DFT results

MACE-MPA-0 (machine-learned potential) run on shandite Ni₃Sn₂S₂, under 5 GPa finished: atomic volume = 16 Å³/atom; vs observed: Ni3Sn2S2 (R-3m) at ambient pressure: volume = 16.19 Å³/atom (diffraction)
CHGNet 0.3.0 (machine-learned potential) run on Ta (space group Im-3m), +1% equibiaxial strain in (001) finished: atomic volume = 18 Å³/atom; vs observed: unstrained Ta (Im-3m): volume = 18.06 Å³/atom (diffraction)
vdW-DF2 run on zinc-blende GaN (space group F-43m) finished: atomic volume = 13 Å³/atom; vs observed: GaN (P63mc): volume = 11.52 Å³/atom (diffraction)
PET-OMAD-S (machine-learned potential) run on B6 Ba1 (space group Pm-3m) finished: atomic volume = 11 Å³/atom; vs observed: volume = 11.11 Å³/atom (diffraction)
DFT-LDA run on rock-salt CaTe finished: atomic volume = 30 Å³/atom; vs observed: volume = 31.93 Å³/atom (diffraction)
PET-OMat-S (machine-learned potential) run on As1 Ga1 finished: atomic volume = 24 Å³/atom; vs observed: volume = 22.59 Å³/atom (diffraction)
revPBE run on As1 B4 N3 (space group P-43m) finished: atomic volume = 8 Å³/atom
PET-OMAD-S (machine-learned potential) run on Pt2Si (space group I4/mmm) (remark: doubtful) finished: atomic volume = 15 Å³/atom; vs observed: volume = 15.49 Å³/atom (diffraction)